TaMo (space group Cmmm), (010) surface, 13.8 Å film by DFT (LDA) (remark: doubtful: it includes the strain energy of another functional's geometry) => surface energy σ 2.90 J/m2
Ni₂GeSi (space group Pmc2₁, no. 26), (010) surface, t_film = 11.2 Å by BLYP => electronic DOS in a window of about ±0.2 eV centered on the Fermi energy 0.487 states/eV per atom
PdTe₂, (101̄0)-oriented film, thickness ~10 Å, Se replacing the outermost Te atoms by DFT (PBEsol) => average distance from each atom to its closest neighbor 2.595 Å, distance between the outermost atomic planes 8.583 Å, minimum distance d_min from a substitution site to any atom in the rest of the slab 2.544 Å
Hf₂S (space group P6₃/mmc, no. 194), (101̄0) surface, t_film = 11.7 Å by revPBE (remark: doubtful: it includes the strain energy of another functional's geometry) => surface energy σ 2.00 J/m2
BeF₂ (space group P6₂22, no. 180), (101̄1) surface, t_film = 10.0 Å by SevenNet-l3i5+D3(BJ) (machine-learned potential) => surface energy σ 0.68 J/m2
WSiC₂ (space group P3m1, no. 156), neutral W vacancy defect (site 1 of 2), biaxially strained by -0.5% in the (0001) plane (ordered-cell indices), supercell of 32 atoms, chemical potentials of the pure elements by PW91 (remark: doubtful: it includes the strain energy of another functional's geometry) => energy of formation 3.01 eV
GaSe, neutral Se vacancy defect in a sheet, calculated in a cell of 36 atoms by DFT (LDA) (remark: doubtful) => electron affinity 4.68 eV
CuPt-ordered GaAlAs₂, (112̄0) surface, t_film = 4.0 Å by revPBE+D3(BJ) => electron affinity 3.39 eV
Au₂O₃ (space group Fdd2, no. 43), (010) surface, t_film = 6.4 Å by DFT (LDA) => calculated electronic band gap 0.15 eV
In2GaN3 (space group P3m1), neutral In vacancy (site 3 of 4), 36-atom cell by PBEsol0 => calculated largest eigenvalue gap in the neighborhood of the Fermi level 1.358 eV, calculated occupied-unoccupied gap 1.358 eV, total spin magnetic moment of the cell 3 μ_B, maximum local spin moment 0.543 μ_B
Pd3P (space group Pnma), S substituting for P, 1 in 8 by DFT (PBEsol) => substitution energy E_sub 1.32 eV
Cs₅AgSe₃ (space group P31m, no. 157), neutral Ag antisite on the Cs site (3-fold site), calculated in a cell of 27 atoms by HSEsol => calculated largest eigenvalue gap in the neighborhood of the Fermi level 1.654 eV, calculated occupied-unoccupied gap 1.654 eV
Cd₂P₃I (space group C2/c, no. 15), (001) surface, t_film = 11.1 Å by DFT (PBE) => valence band maximum below the vacuum level 4.94 eV
wurtzite AlSb by PET-MAD-S 1.6 (machine-learned potential) => mean atomic volume 29.5 Å³/atom; vs experiment: AlSb (F-43m): volume 28.86 Å³/atom (diffraction)
YScAlN3 (space group P3m1), (11-20) surface, 4.8 Å film by DFT (PBE) => valence band maximum below the vacuum level 3.16 eV
ZrSSe (space group P3m1), sheet, 3 layers by HSE06@PBE (remark: doubtful: differences from other cells or methods may come from unequal k-meshes, smearings or other settings) => calculated electronic band gap 1.32 eV; vs experiment: bulk ZrSSe (alloy, P-3m1): band gap 1.32 eV (optical absorption)
In₂Te₂S (space group Cm, no. 8), substitutional Sn on the In site (next to 1 S and 3 Te), site fraction 1/12 by DFT (PBE) => cell parameter a 14.28 Å, b-axis length 4.268 Å, lattice constant c 6.234 Å, mean distance between the dopant and its 4 nearest neighbours 2.849 Å, change in average atomic volume 0.191 %
AlB₃N₂P₂ (space group Imm2, no. 44) by GFN1-xTB (tight binding) (remark: doubtful) => hole eff. mass (directional harmonic avg.) 0.814 m_0
α-TiPt, (001) surface, t_film = 19.3 Å by MACE-MPA-0 (machine-learned potential) => surface energy σ 1.69 J/m2
HfZr₃O₈ (space group Pmm2, no. 25), neutral O vacancy defect (site 6 of 6), 24-atom supercell, elemental reference states by MACE-MPA-0 (machine-learned potential) => energy of formation 6.03 eV
KO3Br (space group R3m), (11-20) surface, 12.1 Å film by DFT (PBEsol) => valence band maximum below the vacuum level 6.51 eV
Sr₂ZrSnO₆ (space group P4/mbm, no. 127), (100) surface, t_film = 8.7 Å by HSE03 => calculated lowest direct band-gap energy E_dir 3.474 eV
SrCaTi₂O₆ (space group Fm3̄m, no. 225) by DFT (LDA) (remark: doubtful: the cell and its end members may not have kept one structure) => formation energy referenced to the Pm3̄m phases of SrTiO₃ and CaTiO₃ 2.346 meV/atom
o-HfO₂ (space group Pca2₁, no. 29), (010) surface, t_film = 10.0 Å by DFT (PBE) => valence band maximum below the vacuum level 7.07 eV